DFT results

[r²SCAN] Nb4Ge3 (space group I4/mmm): density ρ = 8.283 g/cm^3, mean nearest-neighbour (NN) spacing = 2.761 angstrom, a-axis length = 3.464 angstrom, lattice constant c = 19.70 angstrom, mean first-shell distance ⟨R⟩ for the Ge site = 2.957 angstrom
[rev-vdW-DF2] TiNAt (space group #59), at the lattice parameters of HfNAt: polycrystalline shear modulus in the Voigt-Reuss-Hill approximation = 17.51 GPa, modulus of elasticity (Hill average) = 39.73 GPa, VRH Poisson's ratio = 0.135
[r²SCAN] Hf4CoP (space group P4/mcc), -0.75% uniaxial strain along [001]: a-axis length = 6.304 angstrom, lattice constant c = 5.328 angstrom, density ρ = 12.61 g/cm^3, mean nearest-neighbour (NN) spacing = 2.664 angstrom, shortest center-to-vertex distance in the Hf coordination polyhedron = 2.665 angstrom, distance from hafnium to the furthest atom in its first coordination sphere = 3.418 angstrom
[MACE-MPA-0 (machine-learned potential)] Fe2CoGe (space group #123): lowest zone-center optical phonon frequency (negative if imaginary) = 139.2 cm^-1
[HSE06] Ti6Al2O (space group #225), at the lattice parameters of Ti6In2O: theoretical bandgap energy = 0.3 eV
[LAK] Nb2RuPt3Si4 (space group P-4m2), at 15 GPa: theoretical bandgap energy = 0.0 eV
[MACE-MPA-0 (machine-learned potential)] SbB7P6As2 (space group P3m1): c11 = 223.0 GPa, c12 = 83.71 GPa, c13 = 15.67 GPa, c33 = 142.8 GPa, c44 = -13.84 GPa
[PBEsol] zircon-type lutetium orthovanadate (space group #141), (001)-plane biaxial strain: -3%: electron effective mass = 1.07 m0
[PET-OMat-S (machine-learned potential)] V7Ge (space group Pm-3): E_form = -0.2 eV per atom
[r²SCAN] Nb4CrOsB4 (space group #83): density of states within about 0.2 eV of the Fermi energy = 0.438 states/eV per atom
[HSE06] MgY (space group #221), at the lattice parameters of MgLa: compression modulus = 26 GPa [lab value: unstrained MgY (Pm-3m): bulk modulus = 42 GPa (Voigt average from measured stiffnesses)]
[HSE06] Ge3Si2C (space group #156), shear strain of +1.5% between the [11-20] and [0001] directions: density of states within about 0.2 eV of the Fermi energy = 0.061 states/eV per atom
[HSEsol] ZnHgS2 (space group P21/m): electron effective mass = 0.20 m0
[r²SCAN+D3(BJ)] C4H9NO2Se (space group #2), P = 1.5 GPa: atomic volume = 8 Å³ per atom
[MACE-MPA-0 (machine-learned potential)] MgSb4O8 (space group #2) (remark: without LO-TO splitting): maximum zone-center phonon frequency (no LO-TO splitting) = 627 cm^-1
[r²SCAN] LaAuAl (space group #12): atomic volume = 25 Å³ per atom
[HSE06] scheelite-type scandium vanadate, (001)-plane biaxial strain: +1%: theoretical bandgap energy = 4.1 eV [lab value: unstrained ScVO4 (I41/amd): optical gap = 3.49 eV (77 K, lowest band of the luminescence excitation spectrum)]
[rVV10] ZrSnSSe3 (space group #8): atomic volume = 26 Å³ per atom
[optPBE-vdW] nitrogen (space group #167), P = 1 GPa (remark: doubtful: the pseudopotential, basis or grid may have caused an error): atomic volume = 18 Å³ per atom
[PBEsol] TiFeNiZn (space group #216): c44 = 110.6 GPa, VRH Poisson's ratio = 0.307, polycrystalline longitudinal elastic wave velocity v_l = 6.221 km s⁻¹, transverse elastic wave velocity in the polycrystal = 3.282 km s⁻¹, θ_D from the mean sound velocity = 478.6 K
[PET-MAD-S 1.6 (machine-learned potential)] SrCaMgH6 (space group #156): lowest zone-center optical phonon frequency (negative if imaginary) = -488.7 cm^-1
[r²SCAN+D3(BJ)] C12H4Cl4S4 (space group #14), P = 1 GPa: distance from carbon to the furthest atom in its first coordination sphere = 1.415 angstrom, volume change = -6.305 %
[HSE06] RbCaRhF6 (space group #216): theoretical bandgap energy = 4.7 eV
[PBEsol] FePtPdNi (space group #25), (100)-plane biaxial strain: -1.2%: total magnetic moment per atom = 1.2 Bohr magnetons per atom
[vdW-DF2] Sn2ZrSe4Te2 (space group P-3m1): density of states within about 0.2 eV of the Fermi energy = 0.386 states/eV per atom
[MS-PBEl] VWAl (space group #156): E_form = -0.2 eV per atom
[HLE17] Pb2BiNbO6 (space group #146): m_h* (harmonic average over directions) = 0.762 m0
[r²SCAN+SOC] Nb3AlN2 (space group #194), (0001)-plane biaxial strain: -1%: theoretical bandgap energy = 0.0 eV
[r²SCAN] AgIn5 (space group #65), (100)-plane biaxial strain: -0.8%: atomic volume = 24 Å³ per atom
[TM] MnGe2 (space group #123), alternating spin-up and spin-down (110) planes: total magnetic moment per atom = 0.0 Bohr magnetons per atom
[HSE06] Fe2WCSn (space group #123): c13 = 41.24 GPa, c33 = 437.7 GPa, c44 = 83.93 GPa, max. atomic spin moment m_s = 2.601 Bohr magnetons, VRH Poisson's ratio = 0.230, polycrystalline longitudinal elastic wave velocity v_l = 5.286 km s⁻¹
[r²SCAN] KTaSe2 (space group #194): m_h* (harmonic average over directions) = 0.539 m0, polycrystalline shear modulus in the Voigt-Reuss-Hill approximation = 43.63 GPa, modulus of elasticity (Hill average) = 107.5 GPa, c11 = 127.1 GPa, c12 = 41.65 GPa